With optB88-vdW, we obtain for C5 Hf1 Si2 W2 (R3m) (remark: doubtful: the average over energy may be far from the value at the Fermi level itself, and can even change the other way) a D(E) averaged from about 0.2 eV below to about 0.2 eV above E$_F$ of 0.335 states/eV per atom.
With bond-order (force field), we obtain for hexagonal CdTe (+3% shear strain between [11-20] and [1-100]) (remark: without LO-TO splitting) a highest optical phonon frequency at Γ of 185 1/cm. As measured, unstrained CdTe (F-43m) has a highest zone-centre phonon of 141 cm⁻¹ (Raman scattering).